DFT results

SevenNet-l3i5 (machine-learned potential) predicts that TaNb2Mo3Co7 [R3m] has a bulk modulus of 238 GPa.

GFN1-xTB (tight binding) predicts that Ti4NbN5 [R-3m] (+3% axial strain in the [0001] direction) has an energy relative to the unstrained cell of 6.434 meV/atom and a uniaxial stress, positive in tension of 7.498 GPa.

DFT-PBE predicts that BaCaTi2O6 [Amm2] ((001)-plane biaxial strain: -1%) has a volume of 12.5 Å³ per atom.

PBE+D3(BJ) gives WS3 [P4/ncc] a lattice constant a of 5.818 Å, a lattice constant c of 11.07 Å, a density of 4.965 g/cm³, a mean distance to the nearest neighbour of 2.198 Å and a shortest distance from W to another atom of 2.119 Å.

PBE+D3 gives a free-standing 2D crystal of Sn3S4Se2 (uniaxially strained in-plane by +1.5%, normal to a shortest lattice vector, remaining dimensions unchanged) an ionization potential of 6.22 eV.

MACE-MPA-0 (machine-learned potential) predicts that Pb2TiSnO6 [I4mm] ((001)-plane biaxial strain: +1.5%) has an energy relative to the unstrained cell of 3.883 meV/atom and a mean in-plane stress, positive in tension of 2.719 GPa.

DFT-PBEsol gives MnFeCo3Pd3 [P4mm] a volume of 12.5 Å³ per atom.

DFT-PBEsol gives Ru3RhCo2Al6 [Cm] ((001) biaxial strain, ε_∥ = -3.6%, ε_⊥ = 0) a computed band gap of 0.00 eV.

DFT (LDA) gives a sheet of W2SeTe3 (remark: doubtful) an electron affinity of 3.62 eV.

DFT-PBEsol gives Li2PNO2 [Cmc21] ((010)-plane biaxial strain: +2%) a volume of 9.8 Å³ per atom.

PBE+U gives VSbO3 [Cc] a net magnetic moment of 0.40 μB per atom.

PET-OMAD-S (machine-learned potential) predicts that TaNbN2 [P-6] has a formation energy of -1.32 eV per atom.

PBE+U gives MnCoAs2O7 [C2] a lattice constant a of 6.752 Å, a lattice constant b of 8.767 Å, a lattice constant c of 4.853 Å and a β of the conventional cell of 102.4 °.

DFT-PBE predicts that CdHgBeTe3 [P3m1] (-0.75% axial strain in the [1-100] direction) has a volume of 31.5 Å³ per atom.

DFT-PBE predicts that Cs4BiTaCl12 [R-3m] (remark: doubtful) has a mean electron effective mass of 4.61 electron masses.

CHGNet 0.3.0 (machine-learned potential) predicts that BiSbS3 [C2] ((100)-plane biaxial strain: +3.6%) (remark: doubtful: it relaxed to a cell whose proportions differ from the given one's by over 8%) has an energy relative to the unstrained cell of 3.436 meV/atom and a mean in-plane stress, positive in tension of 0.495 GPa.

DFT-PBEsol predicts that Al2AsSb [P3m1] (remark: doubtful) has a volume of 26.0 Å³ per atom.

DFT (LDA) gives CuScSn2O6 [Amm2] a computed smallest direct gap of 0.282 eV.

DFT-PBE gives BAl2N3 [P3m1] a volume of 9.1 Å³ per atom.

In the lab, FeWO4 (P2/c) shows an ordered moment of 4.75 μB (for Fe, 30 K, neutron powder diffraction). DFT-PBEsol predicts that wolframite-type iron tungstate has a density of states within about 0.4 eV of the Fermi level of 0.467 states/eV per atom, a spin polarisation near the Fermi level of -99.59 % and a largest spin moment on one atom of 3.542 μB.

DFT-PBEsol gives MgCd2ZnO4 [R3m] (remark: doubtful: the gap is so narrow that the bands may be inverted) a mean electron effective mass of 0.08 electron masses.

GFN1-xTB (tight binding) gives CaF2-type nickel disilicide ((001)-plane biaxial strain: -1.2%) a lowest optical phonon at the zone centre (negative if imaginary) of 152.4 cm⁻¹.

rev-vdW-DF2 predicts that Pb4C3Ge [P63mc] has a volume of 22.0 Å³ per atom.

DFT (LDA) gives Cs2PbZnBr6 [Pmm2] a volume of 33.6 Å³ per atom.

DFT (LDA) gives HfW3C2 [P63/mmc] ((0001) biaxial strain, ε_∥ = +2%, ε_⊥ = 0) a density of states within about 0.4 eV of the Fermi level of 0.781 states/eV per atom.

DFT-PBEsol gives ordered CdS0.5Se0.5 [R3m] ((0001) biaxial strain, ε_∥ = +3%, ε_⊥ = 0) a mean distance to the nearest neighbour of 2.592 Å, a shortest distance from S to its first shell of neighbours of 2.553 Å and a longest distance from S to its first shell of neighbours of 2.607 Å.

In experiments on HgSe (F-43m), the volume is 28.15 Å³/atom (diffraction). DFT (LDA) gives cinnabar-type mercury selenide a volume of 24.2 Å³ per atom.

rVV10 gives ScB2N3 [Fmm2] (on the lattice of AlB2N3) a mean electron effective mass of 0.66 electron masses.

DFT-r2SCAN predicts that VNb2TaO8 [Pm] has a net magnetic moment of 0.24 μB per atom.

PBE+D3(BJ) gives ordered Mg0.5Hg0.5Te5 [C2/m] a density of 6.587 g/cm³, a mean distance to the nearest neighbour of 2.838 Å, a lattice constant a of 10.94 Å, a lattice constant b of 7.988 Å, a lattice constant c of 9.003 Å and a β of the conventional cell of 105.9 °.

DFT-PBEsol predicts that Be3MnAu3Li [R3] has a density of states within about 0.4 eV of the Fermi level of 0.270 states/eV per atom and a largest spin moment on one atom of 3.589 μB.

DFT-PBEsol gives Ba2HfZrO6 [R-3m] (constrained to the Pb2HfZrO6 lattice) a mean distance to the nearest neighbour of 2.238 Å and a mean distance from the Ba site to its 3 nearest neighbours of 2.919 Å.